A 2D slab of GeAsSe (space group Pnna) (3L) was studied in HSE06+D3(BJ), where its electron affinity (EA) equals 3.74 eV.
Within PBEsol, a HfPbS₃(0 1 0) slab (space group Pnma) (3.8 Å thick) is found to have an electron affinity (EA) of 4.34 eV.
Within PBEsol, a SnCu₂S₃(0 1 0) slab (space group Cc) (11.4 Å thick) is found to have an electron affinity (EA) of 4.85 eV.
a NbNaO₃(11-20) slab (space group R3c) (11.0 Å thick) was studied in PBE0@PBE, where its electron affinity (EA) equals 2.85 eV.
an ordered Cd₀.₅Hg₀.₅Te(11-20) slab (space group P3m1) (9.2 Å thick) was studied in HSE06, where its electron affinity (EA) equals 3.79 eV.
The (100) surface of InAl2P2As (space group Imm2) (4.0 Å film) was studied in HSE06@PBE, where its electron affinity (EA) equals 3.39 eV.
an orthorhombic TiCaO₃(1 0 0) slab (space group Pnma) (8.2 Å thick) was studied in PBEsol, where its electron affinity (EA) equals 4.03 eV.
Within HSE06, a 2D slab of BiI₃ is found to have an electron affinity (EA) of 3.70 eV.
A 2D slab of ordered AlSe₀.₅S₀.₅ was studied in PBEsol, where its electron affinity (EA) equals 4.05 eV.
Within HSE06@PBE, a 2D slab of 3R-GaSe (1L nanosheet) is found to have an electron affinity (EA) of 3.43 eV. Measurements on GaSe (phase not stated) find an electron affinity of 3.35 eV.
A 2D slab of MoS₂ was studied in PBE, where its electron affinity (EA) equals 4.27 eV.
a K2NiF4-type MnK₂F₄(0 0 1) slab (19.7 Å thick) was studied in LDA, where its electron affinity (EA) equals 1.34 eV.
an ordered Ge₀.₅Si₀.₅O₂(0 0 1) slab (space group P2₁) (21.1 Å thick) was studied in PBEsol, where its electron affinity (EA) equals 5.26 eV.
A 2D slab of WSTe (space group Cm) (1L nanosheet) was studied in PBE+D3(BJ) (remark: doubtful), where its electron affinity (EA) equals 3.70 eV.
Within PBEsol, a ZnCd₂S₂Se(1 0 0) slab (space group Imm2) (4.1 Å thick) is found to have an electron affinity (EA) of 3.72 eV.
a SnS₂(1 1 0) slab (space group I-42d) (9.5 Å thick) was studied in PBE, where its electron affinity (EA) equals 4.72 eV. As measured, SnS2 (P-3m1) has an electron affinity of 4.16 eV (single crystal, 300 K, slight surface contamination, possible band bending, XPS and IPES).
The (110) surface of α-SnS (space group Pnma) (7.6 Å film) was studied in HSEsol, where its electron affinity (EA) equals 4.06 eV. Experimentally, SnS (Pnma) has an electron affinity of 3.65 eV (single crystal, 300 K, XPS and IPES).
A sheet of alpha-MoO3 (space group Pnma) (2 layers) was studied in LDA, where its electron affinity (EA) equals 7.12 eV. Experiment gives MoO3 (Pnma) an electron affinity of 6.4 eV.
A sheet of orthorhombic GeS (space group Pnma) (2 layers) was studied in PBE0@PBE, where its electron affinity (EA) equals 2.86 eV. Measurements on GeS (Pnma) find an electron affinity of 4.11 eV (photoemission ionisation energy minus band gap).
Within r2SCAN, a 2D slab of GaAl₂Se₂S is found to have an electron affinity (EA) of 3.75 eV.
Within HSE06@PBE, an Al₂GaAs₃(11-20) slab (space group P3m1) (8.0 Å thick) is found to have an electron affinity (EA) of 3.92 eV.
Within PBEsol, a TiO₂-II(0 0 1) slab (4.9 Å thick) is found to have an electron affinity (EA) of 4.51 eV. Measurements on TiO2 (phase not stated) find an electron affinity of 4.1 eV (from conduction band minimum versus vacuum).
The (1 0 0) surface of lautite (CuAsS) (22.9 Å thick) was studied in r2SCAN, where its electron affinity (EA) equals 4.31 eV.
Within r2SCAN, a HfCaO₂Te(1 0 0) slab (space group I4mm) (7.6 Å thick) is found to have an electron affinity (EA) of 1.73 eV.